formula, space group, system, observed, functional, remark, EA [eV]
aluminum tantalate(0 0 1) surface, C2/m, slab thickness = 18.6 Å, -, PBE0@PBE, -, 2.15
In2PAs, P3m1, "(11-20) surface, 6.3 Å film", -, LDA, -, 4.45
InGaSeTe, R3m, "sheet, 2 layers", -, revPBE+D3(BJ), doubtful, 3.57
CaSr2F6(11-20) surface, P-3m1, slab thickness = 5.9 Å, -, PBEsol, -, 0.67
ordered Cd0.5Mg0.5Te(11-20) surface, P3m1, slab thickness = 9.1 Å, -, LDA, -, 3.65
BiSb3Se2Te4, -, two-dimensional (2D) nanosheet, -, PBEsol, -, 4.58
AlGaNP(11-20) surface, P3m1, slab thickness = 3.5 Å, -, HSEsol, -, 2.97
clausthalite (lead selenide), -, "(0 0 1) facet, slab thickness = 9.3 Å", PbSe (Fm-3m): electron affinity = 4.2 eV, HSE06, -, 3.51
Pb3Si5(11-20) surface, R3m, slab thickness = 4.3 Å, -, PBE, -, 4.26
AlB3N4, -, sheet, -, LAK, -, 1.39
GaInNAs, -, "(11-20)-oriented film, ≈7-Å-thick layer with the outermost As substituted by Sb, indices in the ordered crystal's lattice basis", -, PBEsol, -, 4.24
WMoS4, Cm, "sheet, 2 layers", -, MS2, doubtful, 4.25
CdSiCTe(11-20) surface, R3m, slab thickness = 5.8 Å, -, WC, -, 4.47
Al3PAs2, P3m1, "(11-20) surface, 8.0 Å film", -, PBE+D3, -, 4.09
BeGeAs2, R3m, "(11-20) surface, 3.9 Å film", -, PBE, -, 4.39
chalcopyrite copper gallium diselenide(1 1 0) surface, -, slab thickness = 5.9 Å, CuGaSe2 (I-42d): electron affinity = 4 eV, LDA, -, 4.97
α-LiSiNO(1 0 0) surface, -, slab thickness = 13.1 Å, -, PBEsol, -, 2.45
orthorhombic tin selenide, Pnma, "two-dimensional (2D) nanosheet, 3L", "SnSe (orthorhombic (GeS-type, Pnma)): electron affinity = 4.03 eV ((100) face, photoemission plus optical absorption)", LDA, -, 3.94
hafnon (hafnium silicate), -, "(1 1 0) facet, slab thickness = 9.3 Å", -, HSE06@PBE, -, 2.89
Sb3GaSe2Te4, Cm, "sheet, 1 layer", -, PBE+D3(BJ), doubtful, 4.55
wurtzite cadmium sulfide(11-20) surface, P6_3mc, slab thickness = 8.4 Å, CdS (P63mc): electron affinity = 4.5 eV (approximate value), PBE, -, 4.30
Bi3SbTe6, Cm, "sheet, 2 layers", -, LDA, -, 4.67
BiYTe3, R3m, "two-dimensional (2D) nanosheet, 2L", -, PBE, doubtful, 5.66
ordered NaCl0.5Br0.5(11-20) surface, R-3m, slab thickness = 4.0 Å, -, HSE06@PBE, -, 1.81
wurtzite MgTe, P63mc, "(11-20) surface, 9.2 Å film", -, r2SCAN, -, 2.85
InGaCu2O4(11-20) surface, P-3m1, slab thickness = 4.7 Å, -, PBEsol, -, 4.35
indium nitride(1 1 0) surface, F-43m, slab thickness = 7.1 Å, InN (P63mc): electron affinity = 5.8 eV (approximate), LDA, -, 5.05
LiMnPO4, I-4, "(100) surface, 9.7 Å film", -, LDA, -, 4.40
scandium(III) telluride, R-3m, "two-dimensional (2D) nanosheet, 3L", -, HSE06, -, 4.60
wurtzite aluminum phosphide(10-10) surface, P6_3mc, slab thickness = 16.8 Å, -, PBE, -, 3.85
indium monosulfide, P6_3/mmc, "two-dimensional (2D) nanosheet, 3L", -, optB86b-vdW, -, 4.96
SnBaS2(0 1 0) surface, P2_1/c, slab thickness = 6.2 Å, -, HSE06@PBE, -, 1.55